DFT results

Within QSGW, TiSiO4 (I4_1/a) (+4.5% [110] uniaxial strain, lateral dimensions fixed) is found to have a calculated smallest direct gap of 4.952 eV. Within MS2, CaLi4P2 (R-3m) is found to have a calculated smallest direct gap of 2.399 eV. In5Al3P4Sb4 (R3m) (under biaxial strain of +1.6% in the (0001) plane, other dimensions fixed) was studied in hybrid DFT (HSE06), where its calculated smallest direct gap equals 0.163 eV, its energy relative to the unstrained cell equals 6.075 meV/atom and its mean in-plane stress, positive in tension equals 2.103 GPa. the sodium uranium oxide Na4UO5 (I4/m) (+1.5% uniaxial strain parallel to [001]) was studied in hybrid DFT (HSE06), where its calculated smallest direct gap equals 4.173 eV. the lithium mercury indium selenide Li3Hg2In3Se8 (P-4) was studied in hybrid DFT (HSE06), where its calculated smallest direct gap equals 1.798 eV. the tin scandium selenide SnSc2Se4 (R-3m) was studied in hybrid DFT (HSE06), where its calculated smallest direct gap equals 1.606 eV. Within vdW-DF-cx, VSnIrS6 (Cm) (remark: doubtful: the gap is so narrow that the bands may be crossed or inverted) is found to have a calculated smallest direct gap of 0.193 eV. Within N12-SX, the lutetium scandium indium fluoride LuSc3In2F14 (Imm2) is found to have a calculated smallest direct gap of 5.162 eV and a median energy of the optical transitions of 10.15 eV. Within evGW@r2SCAN, the cadmium mercury zinc sulfide CdHgZn2S4 (Pm) (using the CdHgZn2Se4 cell parameters) is found to have a calculated smallest direct gap of 1.809 eV. Within WC, Pb2LiCuS2F2 (P-4m2) is found to have a calculated smallest direct gap of 1.157 eV. the lithium hafnium fluoride Li2HfF6 (P-31m) was studied in QSGW (remark: doubtful: the step to a band edge, which was taken from another method's bands, may not hold here), where its calculated smallest direct gap equals 13.78 eV. the magnesium indium oxide MgIn2O4 (Cmce) was studied in HSEsol, where its calculated smallest direct gap equals 2.153 eV. tetragonal GeS2 (I-42d) was studied in evGW0@r2SCAN, where its calculated smallest direct gap equals 4.418 eV. Within DD-r2SCANH, C8H7BrO2 (P-1) is found to have a calculated smallest direct gap of 5.091 eV. Within PBE0, the tin platinum sulfide SnPt3S8 (C2/m) (under biaxial strain of +2.4% in the (100) plane, other dimensions fixed) is found to have a calculated smallest direct gap of 2.433 eV. Ba10N4SeS3 (P1) was studied in HSE12s+SOC, where its calculated smallest direct gap equals 1.537 eV and its hole mass (harmonic mean over directions) equals 2.641 m_e. Within r2SCAN50, C11H7N (P2_1) (under biaxial strain of +2.25% in the (001) plane) is found to have a calculated smallest direct gap of 5.835 eV. Within HSE03, Sr2AuO2I (R-3m) is found to have a calculated smallest direct gap of 3.546 eV. the indium gallium aluminum phosphide InGa4AlP6 (Pmm2) (+2% uniaxial strain parallel to [001]) was studied in hybrid DFT (HSE06), where its calculated smallest direct gap equals 2.327 eV, its hole mass (harmonic mean over directions) equals 0.255 m_e, its energy relative to the unstrained cell equals 2.535 meV/atom and its uniaxial stress, positive in tension equals 2.007 GPa. LaYScAlO6 (R3) (-1.5% uniaxial strain parallel to [11-20]) was studied in GW (G0W0@PBE), where its calculated smallest direct gap equals 6.512 eV. the hafnium tungsten oxide HfWO5 (Pm) (under biaxial strain of -1% in the (001) plane) was studied in HSE06@PBE, where its calculated smallest direct gap equals 3.363 eV. NOF (P2_12_12_1) was studied in r2SCAN+D3(BJ) (remark: doubtful: it relaxed to a cell whose proportions differ from the given one's by over 8%), where its calculated smallest direct gap equals 3.738 eV. When SrCuSF (P4/nmm) is measured, the band gap is 3.1 eV. SrCuSF (P4/nmm) was studied in HSEsol, where its calculated smallest direct gap equals 2.950 eV. Within optB88-vdW, Si2CP4 (Aea2) (shear strain of +5.4% between the [010] and [100] directions) (remark: doubtful: the gap is so narrow that the bands may be crossed or inverted) is found to have a calculated smallest direct gap of 0.726 eV.